Compound & Space group & System & expt. & Method & Remark & Result \\
\hline
tetragonal RbAuC₂ & P4/mmm, No. 123 & - & - & DD-RSH-CAM & - & calculated largest eigenvalue gap in the neighborhood of the Fermi level 4.098 eV; calculated HOMO-LUMO gap 4.098 eV \\
trigonal ordered Hf₀.₅Zr₀.₅SSe & P3m1, No. 156 & I replacing Se (site 4 of 4), 1 in 16 & - & HISS & - & calculated largest eigenvalue gap in the neighborhood of the Fermi level 1.402 eV; calculated HOMO-LUMO gap 0.000 eV \\
chalcopyrite CuGaSe₂ & I4̄2d, No. 122 & Tl replacing Ga, 1 in 8 & undoped CuGaSe2 (chalcopyrite, I-42d): band gap = 1.7 eV (direct) & DD-PBE0 & - & calculated largest eigenvalue gap in the neighborhood of the Fermi level 0.635 eV; calculated HOMO-LUMO gap 0.635 eV \\
orthorhombic GaAl₆P₂As₅ & Imm2, No. 44 & neutral missing Al atom (site 1 of 6), 28-atom cell & - & r2SCAN+SOC & doubtful: the cell, or its vacuum, may be too small for this result & calculated largest eigenvalue gap in the neighborhood of the Fermi level 1.047 eV \\
monoclinic YSc₄In₂N₇ & C2/m, No. 12 & Lu replacing Sc (site 1 of 2), 12.5% Lu & - & GGA-PBEsol & - & calculated largest eigenvalue gap in the neighborhood of the Fermi level 0.829 eV; calculated HOMO-LUMO gap 0.829 eV \\
orthorhombic Na₅MoNO₄ & Cmcm, No. 63 & C replacing N, 1 in 4 & - & HSE & - & calculated largest eigenvalue gap in the neighborhood of the Fermi level 1.670 eV; calculated HOMO-LUMO gap 1.169 eV; total spin magnetic moment of the cell 1 Bohr magnetons \\
SrS₂O₆ & - & Cl replacing S in a sheet, 25% Cl & - & HISS & - & calculated largest eigenvalue gap in the neighborhood of the Fermi level 3.538 eV; calculated HOMO-LUMO gap 3.538 eV; total spin magnetic moment of the cell 1 Bohr magnetons; maximum spin magnetic moment on a single atom 0.168 Bohr magnetons \\
hexagonal BaAlBO₃F₂ & P6₃/m, No. 176 & neutral missing O atom, 48-atom cell & undoped BaAlBO3F2 (P-62c): optical gap = 7.52 eV (UV absorption edge) & HSE & - & calculated largest eigenvalue gap in the neighborhood of the Fermi level 5.685 eV; calculated HOMO-LUMO gap 5.685 eV \\
NiAs-type MgTe & P63/mmc & V substituting for Mg, 1 in 36 & undoped MgTe (phase not stated): band gap = 3.49 eV & N12 & - & calculated largest eigenvalue gap in the neighborhood of the Fermi level 0.362 eV; calculated HOMO-LUMO gap 0.362 eV \\
Ge4SeTe3 & Cm & neutral Se vacancy, 32-atom cell & - & PBEsol0 & doubtful & calculated largest eigenvalue gap in the neighborhood of the Fermi level 0.844 eV; calculated HOMO-LUMO gap 0.844 eV \\
Pb2CdSnSe4 & P2/m & neutral Se-on-Cd antisite, 32-atom cell & - & PBE0-1/3 & - & calculated largest eigenvalue gap in the neighborhood of the Fermi level 1.259 eV; calculated HOMO-LUMO gap 1.259 eV \\
Cs2SeF2Cl4 & I4/mmm & O substituting for Cl, 1 in 16 & - & HSE & - & calculated largest eigenvalue gap in the neighborhood of the Fermi level 2.383 eV; calculated HOMO-LUMO gap 1.131 eV; total spin magnetic moment of the cell 1 Bohr magnetons; maximum spin magnetic moment on a single atom 0.295 Bohr magnetons \\
tetragonal TiVMo₂O₁₀ & P4, No. 75 & Nb replacing Mo, 1 in 4 & - & GGA-PBEsol & - & calculated largest eigenvalue gap in the neighborhood of the Fermi level 1.129 eV; calculated HOMO-LUMO gap 0.000 eV \\
tetragonal zircon BiVO₄ & - & Nb replacing vanadium, 1 in 6 & - & B1WC & - & calculated largest eigenvalue gap in the neighborhood of the Fermi level 3.443 eV; calculated HOMO-LUMO gap 3.443 eV \\
KLiCd3O4 & Cm & Hg substituting for Cd (site 2 of 3), 16.7% Hg & - & HSEsol+SOC & - & calculated largest eigenvalue gap in the neighborhood of the Fermi level 1.913 eV; calculated HOMO-LUMO gap 1.913 eV \\
orthorhombic CuSiO₃ & Pmma, No. 51 & vanadium replacing Cu, 25% V & undoped CuSiO3 (dehydrated dioptase, R-3): band gap = 3.52 eV (powder, 300 K, UV-VIS reflectance) & M05 & not the ground state; doubtful & calculated largest eigenvalue gap in the neighborhood of the Fermi level 1.474 eV \\
Al2O3 & Pbcn & Te substituting for Al, 1 in 16 & undoped Al2O3 (phase not stated): band gap = 8.8 eV & SCAN+rVV10 & - & calculated largest eigenvalue gap in the neighborhood of the Fermi level 2.434 eV; calculated HOMO-LUMO gap 0.968 eV \\
rhombohedral HfNb₃O₆ & R3̄, No. 148 & - & - & DD-r2SCANH & - & calculated largest eigenvalue gap in the neighborhood of the Fermi level 2.379 eV; calculated HOMO-LUMO gap 2.379 eV \\
Cu3PSe4 & Pmn21 & B substituting for Cu (site 2 of 2), 8.33% B & undoped Cu3PSe4 (Pmn21): band gap = 1.35 eV (optical band gap) & HSE & - & calculated largest eigenvalue gap in the neighborhood of the Fermi level 0.564 eV; calculated HOMO-LUMO gap 0.331 eV \\
rhombohedral Sc₆InN₇ & R3̄, No. 148 & neutral missing Sc atom, 28-atom cell & - & HSE & doubtful: the moment doesn't fit the electron count, so bands are partly filled on this k-mesh & calculated largest eigenvalue gap in the neighborhood of the Fermi level 1.309 eV; calculated HOMO-LUMO gap 0.000 eV; total spin magnetic moment of the cell 2.25 Bohr magnetons; maximum spin magnetic moment on a single atom 0.442 Bohr magnetons \\
trigonal Ba₃Ti₂PbO₉ & P3̄m1, No. 164 & neutral Ba self-interstitial, 30-atom cell & - & optB88-vdW & - & calculated largest eigenvalue gap in the neighborhood of the Fermi level 1.797 eV; calculated HOMO-LUMO gap 1.797 eV \\
orthorhombic AgSe₂NbO₇ & Cmcm, No. 63 & - & band gap = 3.12 eV (powder, 295 K, diffuse reflectance) & DD-RSH-CAM & - & calculated largest eigenvalue gap in the neighborhood of the Fermi level 4.163 eV; calculated HOMO-LUMO gap 4.163 eV \\
triclinic HgAl₂SeTe₃ & P1, No. 1 & Sb replacing Se, 1 in 5 & - & HSE & - & calculated largest eigenvalue gap in the neighborhood of the Fermi level 1.026 eV; calculated HOMO-LUMO gap 1.026 eV; total spin magnetic moment of the cell 1 Bohr magnetons; maximum spin magnetic moment on a single atom 0.342 Bohr magnetons \\
chalcopyrite ZnSnAs2 & I-42d & Si substituting for As, 1 in 16 & undoped ZnSnAs2 (I-42d): band gap = 0.73 eV & r²SCAN & - & calculated largest eigenvalue gap in the neighborhood of the Fermi level 0.259 eV; calculated HOMO-LUMO gap 0.000 eV \\
LiH₂N & - & neutral missing H atom in a sheet, 48-atom cell & - & HSE & doubtful & calculated largest eigenvalue gap in the neighborhood of the Fermi level 2.574 eV \\
tetragonal Y₂VPO₈ & I4̄m2, No. 119 & - & - & HSE & - & calculated largest eigenvalue gap in the neighborhood of the Fermi level 4.675 eV; calculated HOMO-LUMO gap 4.675 eV \\
monoclinic K₂Y₄Cu₄Se₉ & C2/m, No. 12 & neutral Cu self-interstitial, 38-atom cell & - & HSE & - & calculated largest eigenvalue gap in the neighborhood of the Fermi level 1.546 eV; calculated HOMO-LUMO gap 0.000 eV \\
tetragonal ordered AlP₀.₅Sb₀.₅ & I4̄2d, No. 122 & As replacing Sb, 1 in 16 & - & RS-DDH & - & calculated largest eigenvalue gap in the neighborhood of the Fermi level 1.798 eV; calculated HOMO-LUMO gap 1.798 eV \\
triclinic Cd₄Zn₂S₃Te₃ & P1, No. 1 & Ag replacing Cd (site 3 of 4), 1 in 8 & - & HSE & - & calculated largest eigenvalue gap in the neighborhood of the Fermi level 0.961 eV; calculated HOMO-LUMO gap 0.000 eV \\
orthorhombic CsSnF₃ & Pnma, No. 62 & neutral missing F atom (site 2 of 3), 40-atom cell & - & PBE0-1/3 & doubtful & calculated largest eigenvalue gap in the neighborhood of the Fermi level 2.942 eV \\
wurtz-stannite MgCu₂SiS₄ & - & Mo replacing Si, 1 in 4 & undoped MgCu2SiS4 (Pmn21): band gap = 3.2 eV (powder, UV/Vis/NIR diffuse reflectance) & r²SCAN & - & calculated largest eigenvalue gap in the neighborhood of the Fermi level 1.093 eV; calculated HOMO-LUMO gap 1.093 eV \\
tetragonal VGeO₄ & I4̄, No. 82 & - & - & HISS & doubtful & calculated largest eigenvalue gap in the neighborhood of the Fermi level 4.074 eV \\